First-principles data

According to r2SCAN meta-GGA, orthorhombic VRbO3 (No. 57) has a volume of 17.2 Å³ per atom. Experiment gives it a volume of 17.18 Å³/atom (diffraction).
At the r2SCAN meta-GGA level, rhombohedral MgBH (No. 166) shows a volume of 10.0 Å³ per atom.
At the r2SCAN meta-GGA level, Ba2ZnTeO6 (R-3m) shows a magnetic moment of 0.00 μB per atom.
At the VASP (PBEsol with hybrid band edges) level, GaSb, doped with 10^18.85 cm⁻³ Be, grown at 625 °C with anion share 1 and 10^−3 bar of hydrogen, annealed at 500 °C shows a log10 of the holes per cm³ of 18.85, an acceptor level of 0.0101 eV, a log10 of the solubility per cm³ of 20.04 and a supersaturation of -0.486 eV.
According to DD-RSH-CAM with spin-orbit coupling, monoclinic BiTlCl6 (No. 12) has a calculated band gap of 3.24 eV.
At the r2SCAN meta-GGA level, monoclinic In3BrCl2 (No. 8) shows a magnetic moment of 0.00 μB per atom.
At the DFT (PBE) level, the (10-11) surface of LiAc2Ir3 (R-3m) shows a surface energy of 1.08 J/m².
At the r2SCAN meta-GGA level, the (011) surface of B19 WIr (Pmma) shows a work function of 4.74 eV.